Pb3SnSeTe3 (space group P4/mmm), (110) surface, 16.1 Å film by PBE0 → computed lowest direct bandgap 1.184 eV
SnMg₂Br₆, neutral Sn_Mg center in a sheet, 27-atom cell, from the pure elements by DFT (PBE) → E_form 2.26 eV
Ge₂N₂O(010) surface (space group No. 9), 10.8 Å film by HSE06@PBE → computed lowest direct bandgap 3.290 eV
monoclinic GaAlO₃ by HSEsol → computed E_g 5.16 eV; vs observed: GaAlO3 (alloy, R-3c): band gap 6.45 eV (film, XPS energy-loss onset)
CrVO₂Cl₂, nanosheet by DFT (PBEsol) → a-axis lattice constant 3.195 Å, cell length b 3.809 Å, average nearest-neighbor distance ⟨d_NN⟩ 2.082 Å, geometric thickness (center to center of the outermost atoms) 5.111 Å, mean nearest-neighbour (NN) distance of vanadium for a coordination number of 4 2.004 Å
Ni₃Pd₂Co(010) surface (space group No. 38), 3.7 Å film by DFT (PBE) → surface energy γ 1.83 J/m^2
AlIn₅Sb₆ (space group No. 25), neutral V_Sb center (site 2 of 4), 24-atom cell by revPBE (remark: doubtful) → M_tot per cell 0.335 μ_B, largest local spin magnetic moment μ_spin 0.023 μ_B
BaSrZrTiO6 (space group Pmm2) by vdW-DF-C09 (remark: doubtful) → hole eff. mass (directional harmonic avg.) 1.208 mₑ
Ni₃PtCo₃Fe (space group No. 115) by WC → net magnetic moment μ 1.21 μB per atom
Al₄Sb₂AsP (space group No. 111) by DFT (PBE) → mean atomic volume 26.0 Å^3/atom
TaVC₂ (space group No. 166) by DFT (PBEsol) → electronic density of states near the Fermi level (within about 0.2 eV) 0.420 states/eV per atom, mean carrier speed at the Fermi energy 4.790 10⁵ m/s
AlFe₂Cr (space group No. 225) by DFT (PBEsol) → E_f -0.18 eV per atom
CsGeBr₂Cl(010) surface (space group No. 8), 4.0 Å film by HSE06@PBE → electron affinity χ 2.07 eV
TlInP2 (space group R3m), (11-20) surface, 6.4 Å film by DFT (PBE) → electron affinity χ 4.43 eV
AlInCTe (space group No. 160) by DFT (PBEsol) → computed lowest direct bandgap 0.533 eV
ordered CsBr₀.₅I₀.₅(110) surface (space group No. 123), 12.4 Å film by DFT (PBE) (remark: doubtful: it includes the strain energy of another functional's geometry) → surface energy γ 0.12 J/m^2